DFT results

1. BaTaO3 (barium tantalum oxide) (#221): TM V/N 13.7 Å^3/atom
2. ReMoSe4 (rhenium molybdenum selenide) (#65): DFT (r2SCAN) E_form -0.13 eV/atom
3. Cu-Ni-Sn compound CuNiSn (#189): AM05 N(E) within ~0.2 eV of EF 0.460 states/eV per atom
4. Ge1 O3 Ti1 (#99), pressure: 4 GPa: DFT-PBEsol (remark: doubtful) CBM effective mass 1.03 m_e
5. Mo3 S7 Sn1 Te1 (#156): rev-vdW-DF2 theoretical band-gap energy 0.00 eV
6. AuScO2 (R-3m): DFT (r2SCAN) theoretical band-gap energy 2.22 eV
7. Pd-Fe-Co compound Pd2FeCo (#44): DFT (LDA) N(E) within ~0.2 eV of EF 0.951 states/eV per atom, average Fermi velocity 2.587 10⁵ m/s, spin polarisation of the electronic states near the Fermi level -64.70 %, largest single-site spin moment (m_max) 2.844 μB, spin-orbit-induced magnetic anisotropy energy (positive for an easy axis) -0.145 meV per atom, Ku -1.838 MJ/m³
8. ZrMn6GaSi5 (zirconium manganese gallium silicide) (#187): SevenNet-l3i5 (machine-learned potential) bulk modulus K 173 GPa
9. LaYO3 (lanthanum yttrium oxide) (#156): DFT-PBEsol (remark: without LO-TO splitting) highest optical phonon frequency at Γ 492 cm^-1
10. La-Ag-In-Al compound LaAgIn2Al (#119): PET-OMat-S (machine-learned potential) (remark: without LO-TO splitting) highest optical phonon frequency at Γ 223 cm^-1
11. Ca-Mg-Hg-Al compound CaMgHg2Al2 (#164): DFT-PBEsol N(E) within ~0.2 eV of EF 0.341 states/eV per atom
12. Sc2Se3 (scandium selenide) (#70), +3% [001] uniaxial strain, lateral dimensions fixed: BEEF-vdW theoretical band-gap energy 0.78 eV; vs lab value: unstrained Sc2Se3 (Fddd): band gap 2.13 eV
13. CrCoF6 (R-3): WC N(E) within ~0.2 eV of EF 0.704 states/eV per atom, spin polarisation of the electronic states near the Fermi level -100 %, largest single-site spin moment (m_max) 2.881 μB
14. Au1 O2 Sb1 (#166), (0001)-plane biaxial strain: -2%: hybrid DFT (HSE06) V/N 16.8 Å^3/atom
15. Sr2PI (R-3m): hybrid DFT (HSE06) CBM effective mass 0.44 m_e
16. Cu4O3 (copper oxide) (#141), (110)-plane biaxial strain: -2.4%: DFT (r2SCAN) largest single-site spin moment (m_max) 0.621 μB, total energy per atom referenced to zero strain 4.816 meV per atom, average in-plane stress (tensile positive) -2.662 GPa; vs lab value: unstrained Cu4O3 (I41/amd): ordered moment 0.46 μB (single crystal, for Cu, single-crystal neutron diffraction)